Calculated properties

| compound | symmetry | case | method | remark | result | observed |
|---|---|---|---|---|---|---|
| rhombohedral Sr₃ZrAs₂S₂ | R3̄m | - | HSE06 hybrid DFT | - | formation energy -1.80 eV/atom | - |
| CaHgSn | P63mc | - | r2SCAN meta-GGA | - | volume 26.3 Å³/atom | - |
| tetragonal CsTlTe₂ | I4/mcm | - | DFT (PBE) | - | density 5.74 g/cm³; energy above competing phases 46 meV/atom; cohesive energy 2.43 eV/atom | - |
| trigonal RbCo₂TeO₆ | P312 | - | r²SCAN+rVV10 | - | magnetic moment 0.00 μB/atom | - |
| tetragonal Ca₂PbSnTe₄ | P4/mmm | - | r2SCAN meta-GGA | - | calculated band gap 0.66 eV | - |
| CeOsGa | C2/m | - | r2SCAN meta-GGA | - | density 10.89 g/cm³; energy above competing phases -11 meV/atom; cohesive energy 5.47 eV/atom; states at Fermi level 0.28 per eV per atom | - |
| tetragonal lead titanate | - | - | HSE06 hybrid DFT | - | calculated least direct gap 3.98 eV | - |
| hexagonal Ca₂Mn₂CuAs₃ | P6₃/mmc | - | r2SCAN meta-GGA | - | density 4.76 g/cm³; energy above competing phases 1 meV/atom; cohesive energy 3.82 eV/atom | - |
| ScPdCuAu | P4/nmm | - | r2SCAN meta-GGA | - | density 10.66 g/cm³; energy above competing phases 89 meV/atom; cohesive energy 4.45 eV/atom; states at Fermi level 0.26 per eV per atom | - |
| rhombohedral Li₄CaEuSi₂ | R3̄m | - | r²SCAN+rVV10 | - | formation energy -0.36 eV/atom | - |
| Na2Cr2CP2 | I4/mmm | - | r²SCAN+rVV10 | the magnetic order is undecided | magnetic moment 0.56 μB/atom | - |
| tetragonal Ca₂ZnN₂ | I4/mmm | - | r2SCAN meta-GGA | - | volume 15.9 Å³/atom | volume = 16.26 Å³/atom (diffraction) |
| Li2AuF5 | C2/c | element: Au | r²SCAN, harmonic | - | lowest optical phonon at Γ (negative if imaginary) by r2SCAN -28 cm⁻¹; highest phonon at Γ without the LO shift by r2SCAN 656 cm⁻¹; lowest phonon among the waves that double the cell (negative if imaginary) by r2SCAN -23 cm⁻¹; most imaginary phonon (negative, or 0 if there is none) by r2SCAN -28 cm⁻¹; top of the phonon spectrum by r2SCAN 684 cm⁻¹ | - |
| orthorhombic cesium difluorophosphate | Pnma | - | PBE0 | - | calculated least direct gap 7.82 eV; density 3.12 g/cm³; energy above competing phases -10 meV/atom | - |
| cubic TiCo₂Be | Fm3̄m | - | DFT (PBEsol) | - | volume 10.5 Å³/atom | - |
| LiBO2 | Pna21 | - | G0W0 with the Bethe-Salpeter equation (from r²SCAN) | - | energy of the lowest direct exciton by G0W0 and the Bethe-Salpeter equation 10.59 eV; calculated binding energy of the exciton that the optical gap counts 1.40 eV | - |